DFT results

| formula | symmetry | expt. | theory | remark | formation energy from the elements [eV atom⁻¹] |
|---|---|---|---|---|---|
| monoclinic Na2YAsO4 | P2/m | - | SCAN+rVV10 | doubtful: it includes the strain energy of another functional's geometry | -2.24 |
| cubic UPd4Sn | F-43m | - | MACE-MPA-0 (machine-learned potential) | - | -0.39 |
| monoclinic Pb2CdSnTe4 | P2/m | - | SevenNet-l3i5 (machine-learned potential) | - | -0.35 |
| D022 TaPd3 | I4/mmm | formation enthalpy = -144.4 kJ/mol (direct synthesis calorimetry at 1473 K) | PET-OMAD-S (machine-learned potential) | - | -0.53 |